DFT results

We ran r²SCAN on Sr8Ni (Fm-3m) and found that its volume per atom is 50 Å³ per atom.
When TaAu3 (#221) is calculated with r²SCAN, the volume per atom is 18 Å³ per atom.
We ran r²SCAN on Sc3Se3S (#8) and found that its volume per atom is 22 Å³ per atom.
We ran r2SCAN+U on NaV3O7 (#31) and found that its volume per atom is 13 Å³ per atom.
As measured, LiAlO2 (P41212) has a volume of 10.43 Å³/atom (345 K, diffraction). We ran r²SCAN on α-lithium aluminium oxide (#166) and found that its volume per atom is 8 Å³ per atom.
We ran r²SCAN on Fe5B3 (#140) and found that its volume per atom is 9 Å³ per atom.
When Sc4In2O9 (#165) is calculated with r2SCANh, the volume per atom is 12 Å³ per atom.
In experiments on Ag3AsS4 (Pmn21), the volume is 22.33 Å³/atom (diffraction). We ran r²SCAN on Ag3AsS4 (Pmn21) and found that its volume per atom is 23 Å³ per atom.
When Mn6Si2B (#189) (nonmagnetic calculation) is calculated with r²SCAN, the volume per atom is 10 Å³ per atom.
When sodium lanthanum double tungstate (NaLaW2O8) (#82) is calculated with HSE, the volume per atom is 14 Å³ per atom.
We ran r²SCAN on Ag2S3 (#43) and found that its volume per atom is 24 Å³ per atom.
As measured, Sb2Te2Se (R-3m) has a volume of 30.32 Å³/atom (302 K, diffraction). When tetradymite-type Sb2Te2Se (#166) is calculated with r2SCAN+rVV10, the volume per atom is 31 Å³ per atom.
Experiment gives PrMo2Si2C (P4/mmm) a volume of 16.01 Å³/atom (295 K, diffraction). We ran r²SCAN on PrMo2Si2C (#123) and found that its volume per atom is 16 Å³ per atom.
When AgSbTe (#62) is calculated with r²SCAN, the volume per atom is 33 Å³ per atom.
We ran r²SCAN on MgPt3Ga3 (R-3) and found that its volume per atom is 16 Å³ per atom.
We ran r2SCAN+rVV10 on KBa2O (#67) and found that its volume per atom is 55 Å³ per atom.
We ran GGA-PBEsol on Pd2CuCd (#123) and found that its volume per atom is 15 Å³ per atom.
We ran r²SCAN on CdSn2As2 (R-3m) and found that its volume per atom is 25 Å³ per atom.
When NaAlS2 (#122) is calculated with r²SCAN, the volume per atom is 23 Å³ per atom.
We ran r2SCAN+rVV10 on La4InSb2 (#122) and found that its volume per atom is 33 Å³ per atom.
We ran r²SCAN on σ-Ta2Al (P42/mnm) and found that its volume per atom is 17 Å³ per atom.
When Ca3Zn (#63) is calculated with r²SCAN, the volume per atom is 34 Å³ per atom.
When Th2Se2S (#166) is calculated with rev-vdW-DF2, the volume per atom is 28 Å³ per atom.
Experimentally, MgWO4 (P2/c) has a volume of 10.98 Å³/atom (diffraction). When wolframite-type magnesium wolframate (#13) is calculated with r2SCAN+rVV10, the volume per atom is 11 Å³ per atom.
We ran r2SCAN+rVV10 on Sr2SbBr (#166) and found that its volume per atom is 36 Å³ per atom.
When Ge2Se3 (#162) is calculated with vdW-DF-cx, the volume per atom is 27 Å³ per atom.
We ran HSE on TlAcO3 (P21/m) and found that its volume per atom is 19 Å³ per atom.
When Ca4In2N (#141) is calculated with r²SCAN, the volume per atom is 25 Å³ per atom.
When Sc3Cu4Ga4 (#71) is calculated with r²SCAN, the volume per atom is 16 Å³ per atom.
We ran r²SCAN on Rb2NdAs5O15 (#9) and found that its volume per atom is 16 Å³ per atom.
We ran r2SCAN+rVV10 on terbium disulfide (TbS2) (#14) and found that its volume per atom is 20 Å³ per atom.
Measurements on Ca3SbN (Pm-3m) find a volume of 22.87 Å³/atom (diffraction). When Ca3SbN (Pm-3m) is calculated with r2SCAN+rVV10, the volume per atom is 23 Å³ per atom.